DFT (PBE) gives Lu1 O8 Ta2 Y1 in C2 a density ρ of 8.440 g cm⁻³, a mean NN distance of 1.969 Å, an a-axis length of 7.004 Å, a c of 5.079 Å and an angle between the a and c axes of the conventional cell of 130.8 deg.

DFT (PBEsol) predicts that Hg1 Pb1 Te4 Zn2 in Cm (constrained to the CdHgZn2Te4 lattice) (remark: doubtful) has a density of states within about 0.2 eV of the Fermi energy of 0.083 states/eV per atom.

DFT (PBEsol) predicts that O6 Te1 W1 in R-3 has a mean atomic volume of 12.2 A^3/atom.

DFT (PBE) gives Ga1 In1 P2 in P-4m2 a conduction-band effective mass of 0.07 mₑ. In experiments on Ga1 In1 P2 (alloy, F-43m), the electron mass is 0.092 m_e (film, optically detected cyclotron resonance).

DFT (r2SCAN) predicts that potassium hexabromoselenate in Fm-3m (under uniaxial strain of -1% in the [110] direction) (remark: doubtful) has a conduction-band effective mass of 0.36 mₑ.

vdW-DF-C09 predicts that zinc-blende CdSe in F-43m (+1.5% uniaxial strain along [001]) has a computed electronic band gap of 0.57 eV. As measured, unstrained CdSe (zincblende, F-43m) has a band gap of 1.7 eV (300 K).

PET-MAD-S 1.6+D3(BJ) (machine-learned potential) predicts that Cl2 P1 Rb5 in P4/mmm has a formation enthalpy of -1.16 eV atom⁻¹.

PBE+U gives Cu8 Gd1 P4 in I4/m a formation enthalpy of -0.25 eV atom⁻¹.